Computed values

Q: What does DFT-HSE06 give for TiPtHg (P4/nmm, No. 129) (remark: without LO-TO splitting)?
A: The highest optical phonon frequency at Γ is 265 cm^-1.

Q: What does PET-OMAD-S (machine-learned potential) give for Sn8Si7C (R3m)?
A: The lowest zone-center optical phonon frequency (negative if imaginary) is 20.33 cm^-1.

Q: What does DFT-r2SCAN give for TiMo3Si2C6 (P3m1)?
A: The heat of formation is 0.1 eV per atom.

Task: estimate the DFT (LDA) result for Ti3RuCN3 (R3m, No. 160).
Answer: mean density of states in a window of roughly ±0.2 eV centred on EF 0.514 states/eV per atom

Task: estimate the DFT-HSE06 result for La2AlTe (P4/mmm, No. 123).
Answer: heat of formation -1.0 eV per atom

Q: What does DFT-PBEsol give for LiLuSiCO6 (R3, No. 146)?
A: The total (electronic + ionic) dielectric constant is 11.

Q: What does rVV10 give for Mg2LaPd2 (I4/mmm, No. 139)?
A: The heat of formation is -0.7 eV per atom.

Q: What does DFT-HSE06 give for YPdCu4 (R3m, No. 160) (remark: without LO-TO splitting)?
A: The highest optical phonon frequency at Γ is 293 cm^-1.

Q: What does DFT-HSE06 give for FrPdO2 (Cmcm, No. 63)?
A: The mean density of states in a window of roughly ±0.2 eV centred on EF is 0.459 states/eV per atom.

Q: What does sX-LDA give for As4Se3 (R-3m, No. 166) (at a pressure of 4.5 GPa)?
A: The calculated VBM–CBM gap is 0.0 eV.

Task: estimate the HSEsol result for Nb6IrSn (Pm-3, No. 200).
Answer: atomic volume 17 Å^3/atom

Q: What does DFT-PBEsol give for CsNa2InCl6 (R3, No. 146)?
A: The compression modulus is 15 GPa.

Task: estimate the PET-OMat-S (machine-learned potential) result for K2LiAs (R3m, No. 160) (remark: doubtful: it relaxed to a cell whose proportions differ from the given one's by over 8%; without LO-TO splitting).
Answer: highest optical phonon frequency at Γ 271 cm^-1

Q: What does DFT-PBEsol give for TlInBi2O8 (C2/m, No. 12)?
A: The atomic volume is 16 Å^3/atom.

Q: What does DFT-PBEsol give for Pd5Ge (R32, No. 155)?
A: The heat of formation is -0.3 eV per atom.

Task: estimate the PET-OMat-S (machine-learned potential) result for ScYN2 (Pmm2, No. 25).
Answer: Hill-averaged shear modulus GH 127.8 GPa, VRH Young's modulus 306.7 GPa, Poisson's ratio (Hill) 0.199, polycrystalline longitudinal sound velocity 8.168 km/s, polycrystalline transverse sound velocity 5.005 km/s and Debye temperature from elastic wave velocities 696.6 K

Q: What does DFT-HSE06 give for beta-TeO3?
A: The calculated VBM–CBM gap is 2.9 eV.
In experiments on it, the band gap is 3.25 eV (VF3-type rhombohedral (phase I, beta-TeO3), powder).

Task: estimate the SCAN+rVV10 result for B7N4As3 (I-4m2, No. 119) (remark: doubtful: the gap is so narrow that the bands may be inverted).
Answer: mh* (harmonic average over directions) 0.257 mₑ

Task: estimate the r2SCAN+D3(BJ) result for HgI (Cmme, No. 67) (remark: doubtful: it relaxed to a cell whose proportions differ from the given one's by over 8%).
Answer: calculated VBM–CBM gap 0.0 eV
Experiment gives HgI (I4/mmm) a band gap of 2.37 eV (at 300 K, by optical absorption, on a single crystal).

Task: estimate the MACE-MPA-0 (machine-learned potential) result for NiAs-type NbS (ε_[1-100] = -1%, uniaxial).
Answer: atomic volume 16 Å^3/atom
Measurements on unstrained NbS (P63/mmc) find a volume of 15.42 Å³/atom (diffraction).

Q: What does PET-OMAD-S+D3(BJ) (machine-learned potential) give for Sb2S2Te (R-3m) (+1.5% biaxial strain in the (0001) plane)?
A: The atomic volume is 25 Å^3/atom.

Q: What does DFT-PBEsol give for Fe4Ga3Ge (P4/mmm, No. 123)?
A: The heat of formation is -0.1 eV per atom.

Task: estimate the DFT-PBEsol result for La2Ni3Ge (P-6m2, No. 187) (under biaxial strain of -0.5% in the (0001) plane) (remark: without LO-TO splitting).
Answer: highest optical phonon frequency at Γ 257 cm^-1

Task: estimate the DFT-r2SCAN result for CaZrIr2 (P4/mmm, No. 123).
Answer: phonon-limited in-plane resistivity ρab at room temperature 4.767 μΩ-cm, c-axis resistivity due to electron-phonon scattering at room temperature 3.760 μΩ-cm, electron-phonon mass enhancement parameter λ 0.105 and average distance an electron travels between collisions at room temperature 38.69 nm